Calculated properties

According to PET-OMAD-S (machine-learned potential), rhombohedral gallium fluoride has a volume of 11.8 Å³ per atom. In the lab, it shows a volume of 11.77 Å³/atom (293 K, diffraction). At the GW (G0W0@PBE) level, cubic KTaO3 (potassium tantalate) (Pm-3m) (+1% equibiaxial strain in (001)) shows a calculated smallest direct gap of 4.023 eV. As measured, unstrained KTaO3 (Pm-3m) has a smallest direct gap of 4.15 eV (295 K, spectroscopic ellipsometry).